According to HSE06, ordered Sn₀.₅Si₀.₅HfO₄ in C2/m has a theoretical electronic band gap of 3.75 eV.

According to PBEsol, ordered Ba₀.₅Sr₀.₅CaLa₂O₅ in I422 has a theoretical electronic band gap of 2.98 eV.

According to r2SCAN, Sc4Au3In in R-3m (+1% biaxial strain in the (10-10) plane) has a theoretical electronic band gap of 0.00 eV.

At the r2SCAN level, the zirconium aluminum boride ZrAlB₄ in Pmma (2/2 superlattice) shows a theoretical electronic band gap of 0.00 eV.

At the HSE06+D3 level, AsOCl (arsenic oxychloride) in P4/nmm (lattice parameters set to SbOCl values) shows a theoretical electronic band gap of 2.28 eV.

At the LDA level, ordered In₀.₅Al₁.₅O₃ in R3̄ shows a theoretical electronic band gap of 3.95 eV.

According to M06, SrAl2C2 in P-3m1 (+0.5% biaxial strain in the (0001) plane) has a theoretical electronic band gap of 1.94 eV.

At the LDA level, AuAgCl6 in R-3 (-1.5% biaxial strain in the (0001) plane) shows a theoretical electronic band gap of 0.00 eV.

At the GW (G0W0 from r2SCAN) level, ZnAlAsSe in R3m (ε_biax = -1% in the (0001) plane) shows a theoretical electronic band gap of 2.72 eV.

According to M08-HX, Li2InAlSeS3 in P1 (-0.8% biaxial strain in the (001) plane) has a theoretical electronic band gap of 5.97 eV.

At the r2SCAN level, intermetallic Pt₂AuHg₃ in P4/mmm (pressurized to 3 GPa) shows a theoretical electronic band gap of 0.00 eV.

According to DD-r2SCANH+SOC, ordered BeCd₀.₅Zn₀.₅Se₂ in P3m1 has a theoretical electronic band gap of 2.66 eV.

According to optPBE-vdW, ordered Mg₀.₅Zn₀.₅In₂O₄ in F4̄3m has a theoretical electronic band gap of 1.74 eV.

According to DD-RSH-CAM, CdSiS3 in R-3 (on the lattice of ZnSiS3) has a theoretical electronic band gap of 2.36 eV.

At the HSE06 level, the rubidium chromium hydride Rb₂CrH₅ in P4/mmm (remark: not the ground state) shows a theoretical electronic band gap of 3.20 eV.

At the PBEsol level, TaN (tantalum nitride) in I4₁md shows a theoretical electronic band gap of 0.55 eV. Measurements on TaN (ε, hexagonal, P-62m) find a band gap of 0 eV (a metal, no gap).

At the r2SCAN+D3(BJ)-ATM level, the sodium yttrium bismuth oxide Na₂YBiO₄ in P2/m (pressurized to 5 GPa) shows a theoretical electronic band gap of 2.68 eV.

According to rSCAN, Cs2H2S in I4/mmm (on the lattice of Rb2H2S) has a theoretical electronic band gap of 2.86 eV.

At the HSE06 level, Mg5ZnO6 in P-3m1 shows a theoretical electronic band gap of 5.36 eV.

At the rev-vdW-DF2 level, GeI₂ (germanium diiodide) in R3̄m shows a theoretical electronic band gap of 1.90 eV. Experimentally, GeI2 (P-3m1) has a band gap of 2.59 eV (optical measurement).

At the PBEsol level, intermetallic WNbAl₁₀ in P312 shows a theoretical electronic band gap of 0.00 eV.

According to HSE06, ordered Cd₀.₆Zn₀.₄Se₀.₂S₀.₆Te₀.₂ in Cm has a theoretical electronic band gap of 1.34 eV.

According to HSE06, the zirconium ruthenium iron silicide ZrRuFeSi in Imm2 has a theoretical electronic band gap of 1.66 eV.

According to PBEsol, the lanthanum gallium selenide LaGaSe₂ in P2₁ (pressurized to 4 GPa) has a theoretical electronic band gap of 0.45 eV.

At the HSE06 level, ordered Cd₀.₂₅Hg₀.₇₅S₀.₇₅Te₀.₂₅ in Pmn2₁ shows a theoretical electronic band gap of 0.66 eV.

According to HSE06, the magnesium molybdenum nitride MgMoN₂ in P6₃/mmc (pressurized to 6 GPa) has a theoretical electronic band gap of 1.33 eV.

According to HSE06, Sc₆SnSi₂Te₃ in C2/m has a theoretical electronic band gap of 0.00 eV.

At the r2SCAN level, Ga₃AlN₃Sb in Cm shows a theoretical electronic band gap of 0.00 eV.

At the CAM-B3LYP level, ordered MgBr₀.₂₅Cl₀.₂₅I₁.₅ in Cm shows a theoretical electronic band gap of 7.22 eV.

According to AM05, intermetallic LiCu₃ in Pmm2 (lattice parameters set to PdCu₃ values) has a theoretical electronic band gap of 0.00 eV.

At the HSE06 level, NaCl-type thallium(I) iodide shows a theoretical electronic band gap of 2.83 eV. Experiment gives TlI (Cmcm) a band gap of 2.8 eV.

According to HSE06, the magnesium zinc oxide Mg₆ZnO₇ in I4/mmm has a theoretical electronic band gap of 4.75 eV.